Calculated properties

Zr₂InC MAX phase (space group P6₃/mmc, No. 194)
functional: vdW-DF-cx
volume per atom: 18.0 Å³ per atom

YNiSi₃ (space group Cmmm, No. 65)
functional: BLYP
volume per atom: 17.2 Å³ per atom
measured: YNiSi3 (Amm2): volume 16.59 Å³/atom (diffraction)

Heusler Co₂MnGe
functional: BEEF-vdW
volume per atom: 11.9 Å³ per atom

Hg₃AsS₄Cl (space group P6₃mc, No. 186)
functional: AM05
volume per atom: 26.1 Å³ per atom

ThSi2-type USi₂
functional: PBE
volume per atom: 18.1 Å³ per atom
measured: volume 18.14 Å³/atom (diffraction)

pyrophanite (MnTiO₃) (space group R-3, No. 148)
functional: AM05
volume per atom: 10.5 Å³ per atom
measured: volume 10.89 Å³/atom (diffraction)

SrB₆ (space group Pm-3m, No. 221)
functional: vdW-DF3-opt2
volume per atom: 10.4 Å³ per atom

In₆S₇ (space group P2₁/m, No. 11)
functional: HSEsol
volume per atom: 22.5 Å³ per atom
measured: volume 22.86 Å³/atom (diffraction)